Within DFT-r2SCAN, the (11$\bar{2}$0) surface of B4 magnesium selenide (10.5 Å slab) is found to have an EA of 3.1 eV.
Within DFT-PBE, RbNaTa4O12 (F-43m) is found to have an average DOS within approximately ±0.4 eV of the Fermi level of 0.553 states/eV per atom.
W$_2$MoSe$_3$Te$_3$ (No. 8) was studied in r2SCAN+D3(BJ) (remark: doubtful), where its electron effective mass equals 0.55 mₑ.
As measured, SiO2 (amorphous) has an ionisation energy of 9.4 eV. The (0001) surface of quartz (silicon(IV) oxide) (No. 152) (5.5 Å slab) was studied in DFT-PBEsol, where its ionisation energy equals 8.3 eV.
NiFeMn (No. 47) was studied in DFT-r2SCAN, where its magnetization M equals 2.0 μB per atom.
A sheet of GaAlTe$_2$ was studied in SCAN (remark: doubtful: it includes the strain energy of another functional's geometry), where its E$_{mix}$ (reference: AlTe and GaTe sheets of the same type) equals -19.74 meV per atom.
Within DFT-PBE, Cd substituting for Al in zinc-blende AlP (F-43m) (1 in 16) (remark: doubtful) is found to have a substitution energy of 2.0 eV.
Within MACE-MPA-0 (machine-learned potential), PtZrSi$_2$ (No. 31) (remark: without LO-TO splitting) is found to have a highest phonon wavenumber at q = 0 (without LO–TO splitting) of 315 cm^-1.
The (001) surface of wolframite-type scandium orthotantalate (No. 13) (10.3 Å slab) was studied in RPBE (remark: doubtful: it includes the strain energy of another functional's geometry), where its surface energy equals 1.1 J m⁻².
The (110) surface of GaIrLi$_2$ (No. 216) (4.2 Å slab) was studied in DFT-r2SCAN (remark: doubtful: it includes the strain energy of another functional's geometry), where its surface energy equals 1.0 J m⁻².
Within DFT-HSE06, a sheet of Hf$_6$S$_{10}$TeSe is found to have an ionisation energy of 6.2 eV.
A neutral Bi-on-Ga antisite (next to 2 As and 2 Bi) in Ga3AsBi2 (Cm) (30-atom cell, from the pure elements) was studied in DFT-PBEsol, where its formation energy equals 1.0 eV.
Within DFT-PBEsol, the neutral V$_{O}$ defect (site 5 of 6) in ZnMg$_5$O$_6$ (No. 38) (48 atoms per supercell, pure elements as reference) is found to have a formation energy of 5.6 eV.
The (010) surface of Ge$_2$N$_2$O (No. 36) (11.7 Å slab) was studied in HSE06@PBE, where its EA equals 4.5 eV.
As measured, Zn2SrSb2 (P-3m1) has a volume of 27.06 Å³/atom (diffraction). Within DFT-PBEsol, Zn$_2$SrSb$_2$ (No. 164) is found to have an atomic volume of 26 Å³ per atom.
Sb4SeTe5 (Cm) was studied in DFT-PBE, where its lowest zone-centre optic mode frequency (negative when imaginary) equals 33.41 cm^-1.
As measured, bulk HfO2 (phase not stated) has a band gap of 5.55 eV. Within DFT-PBE, the (100) surface of ferroelectric orthorhombic hafnium(IV) oxide (7.9 Å slab) is found to have a calculated band-gap energy of 4.1 eV.
Within r2SCAN+rVV10, the neutral V$_{Sn}$ defect (next to 2 Si and 2 Sn) in Si$_3$GeSn$_2$ (No. 44) (cell size N$_{atoms}$ = 30) is found to have an average DOS within approximately ±0.4 eV of the Fermi level of 0.126 states/eV per atom.
Within rSCAN, a sheet of plumbous iodide (PbI$_2$) (No. 64) (4-layer stack) is found to have a hole effective mass m$_h$* harmonically averaged over directions of 0.943 mₑ.
The (11$\bar{2}$0) surface of Al$_5$P$_2$As$_3$ (No. 160) (6.0 Å slab) was studied in DFT-r2SCAN, where its calculated band-gap energy equals 0.6 eV.
zinc silicon nitride (ZnSiN$_2$) (No. 160) was studied in DFT-r2SCAN, where its calculated maximum gap around the Fermi energy equals 1.158 eV and its calculated energy gap between occupied and unoccupied states equals 1.158 eV.
Within DFT-PBEsol, the (11-20) surface of CdSiCS (P3m1) (8.3 Å film) is found to have an ionisation energy of 4.7 eV.
Within DFT-PBE, WTa (No. 65) is found to have an atomic volume of 17 Å³ per atom.
The (010) surface of CoFe$_3$ (No. 65) (7.9 Å slab) was studied in DFT-PBEsol, where its magnetization M equals 2.4 μB per atom.